crystal  symmetry  case  experiment  theory  result
MgHg4SeTe4  Imm2  at 4 GPa  -  DFT-HSE06  calculated E_g^dir 0.558 eV
CsTiO6Cl  P312  -1.2% (0001) biaxial strain  -  DFT-HSE06  calculated E_g^dir 3.164 eV
indium antimonate  Cmcm  -  -  DD-PBE0  calculated E_g^dir 3.630 eV
Ga2Sc2AlN5  R3m  -  -  GW (G₀W₀@HSE06)  calculated E_g^dir 2.772 eV
NaCuC2  P4/mmm  -  -  MGGAC  calculated E_g^dir 1.189 eV
In2AlGaP3As  Cm  -  -  DD-r2SCANH  calculated E_g^dir 1.928 eV
helium  Pm-3n  -  -  RS-DDH  calculated E_g^dir 24.20 eV
SrBePH  P3m1  -  -  DFT (LDA)  calculated E_g^dir 2.258 eV
rhombohedral germanium telluride  -  -0.5% [1-100] uniaxial strain  -  MN12-SX  calculated E_g^dir 1.718 eV
KHBr2  R-3m  -  -  TPSSh  calculated E_g^dir 5.622 eV
Y3GaAlSb5  R3m  -  -  HSEsol+SOC  calculated E_g^dir 0.556 eV
CuInSSe  I212121  -2.25% [001] uniaxial strain  unstrained CuInSSe (I-42d): band gap = 1.25 eV (powder, diffuse reflectance)  B3PW91  calculated E_g^dir 1.274 eV; strain energy per atom 1.674 meV/atom; longitudinal stress in uniaxial tension (+) or compression (−) -0.854 GPa